Computed values

Sn4As in I4/mmm by AM05 → computed band gap 0.00 eV
InGaAlAs3 in P3m1, with the lattice vectors of InGaAlSb3 by PBE0 (remark: doubtful: the run may have ended in a false, metastable or unconverged electronic or spin state) → computed band gap 0.65 eV
MgGa2S2Se2 in C2 by DFT (PBE) → computed band gap 2.35 eV
half-Heusler YNiBi in F-43m by GW (G₀W₀@PBE) → computed band gap 0.76 eV
ordered Ba0.5Sr0.25Ca0.25TiO3 in I4/mmm, -3% (110) biaxial strain by DFT (PBEsol) → computed band gap 1.75 eV
KSrAl7Ge in P4mm by DFT (PBEsol) → computed band gap 0.00 eV
Li4SrSe2I2 in P4/mmm by GW (G₀W₀@PBE) → computed band gap 3.85 eV
ordered In0.6Ga0.4Sb in R3m, -3% (0001) biaxial strain by DFT (PBEsol) → computed band gap 0.00 eV
zinc-blende aluminum arsenide in F-43m, +1.5% [001] uniaxial strain by DFT (PBE) → computed band gap 1.44 eV; vs experiment: unstrained AlAs (zincblende, F-43m): band gap 2.15 eV (298 K)
Sn3GeO8 in Pmmm by DFT (PBEsol) → computed band gap 0.39 eV
In2AlAs3 in I-4m2 by PBEsol+D3(BJ) → computed band gap 0.00 eV
ordered WTaSe0.5Te3.5 in Pm by rev-vdW-DF2 → computed band gap 0.00 eV
Pb8SSe7 in Amm2 by rev-vdW-DF2 → computed band gap 0.30 eV
GaSe in I4/mcm, +2.4% uniaxial strain along [110] by PBE0 (remark: doubtful) → computed band gap 1.28 eV; vs experiment: unstrained GaSe (P-6m2): band gap 2.0 eV (300 K)
TaVCN in R3m by WC → computed band gap 0.00 eV
TaNbMoSi6 in P2 by DFT (PBEsol) → computed band gap 0.00 eV
ordered GeSe0.75S0.25 in Pc by rev-vdW-DF2 → computed band gap 0.78 eV; vs experiment: GeSe0.75S0.25 (alloy, Pnma): band gap 1.27 eV (nanostructure, diffuse reflectance)
β-germanium nitride, starting from the P63 structure by r2SCAN meta-GGA → computed band gap 2.35 eV
L11 NiCu in R-3m, -1% biaxial strain in the (0001) plane by WC → computed band gap 0.00 eV
cristobalite-like germanium diselenide in I-42d by HSE06@PBE → computed band gap 2.04 eV; vs experiment: GeSe2 (amorphous): optical gap 2.2 eV (optical absorption)
Ba2ZrSnO6 in P4/mmm, -1.2% (001) biaxial strain by DFT (PBEsol) → computed band gap 2.45 eV; vs experiment: unstrained BaZr0.5Sn0.5O3 (alloy, Pm-3m): band gap 4.2 eV (UV-vis diffuse reflectance at room temperature)
WC-type tungsten mononitride, -1.6% (0001) biaxial strain by DFT (PBE) → computed band gap 0.00 eV
BiVO4 in P4/nbm, +2% biaxial strain in the (001) plane by HSE06 hybrid DFT → computed band gap 2.39 eV
CoCu in P63/mmc, +0.8% [1-100] uniaxial strain by DFT (PBE) → computed band gap 0.00 eV